Benchmark for RbF (Fm-3m)

Volume. Calculations give 22.42 Å³/atom with MACE-MPA-0+D3(BJ) (machine-learned potential), 22.23 Å³/atom with PET-MAD-S 1.6 (machine-learned potential), 22.79 Å³/atom with PBE+D3(BJ), 23.48 Å³/atom with SevenNet-0 (machine-learned potential), 20.42 Å³/atom with LDA, 22.08 Å³/atom with SCAN, 23.21 Å³/atom with PBE+D4 and 22.96 Å³/atom with PBE. In the lab it is 22.43 Å³/atom (diffraction).

Lattice constant a. Calculations give 5.467 Å with LDA. In the lab it is 5.652 Å (fcc, 298 K).

Poisson's ratio. Calculations give 0.279 with PBE+D4, 0.278 with MACE-MPA-0+D3(BJ) (machine-learned potential), 0.312 with LDA and 0.302 with SCAN. In the lab it is 0.276 (298.15 K), 0.299 (rock salt, 295 K, Hill average of single-crystal constants, ultrasonic pulse) and 0.303 (rock salt, single crystal, 300 K, Hill average from single-crystal constants, ultrasonic pulse).

Highest zone-center phonon (calculated without LO-TO splitting). Calculations give 173.9 cm⁻¹ with LDA. Experiment gives 156 cm⁻¹ (far-infrared reflection).

Bulk modulus. Calculations give 32.09 GPa with SCAN, 26.44 GPa with PBE+D4, 38.46 GPa with LDA and 25.91 GPa with MACE-MPA-0+D3(BJ) (machine-learned potential). In the lab it is 26.2 GPa (NaCl structure, 298 K, adiabatic), 27.33 GPa (rock salt, single crystal, from stiffness constants), 27 GPa (rocksalt, adiabatic) and 28 GPa (single crystal, from single-crystal elastic constants).

Young's modulus. Calculations give 38.16 GPa with SCAN, 43.47 GPa with LDA, 34.55 GPa with MACE-MPA-0+D3(BJ) (machine-learned potential) and 35.08 GPa with PBE+D4. In the lab it is 33.35 GPa (NaCl structure, polycrystal, 298 K, Voigt-Reuss-Hill average of single-crystal constants, from single-crystal elastic constants).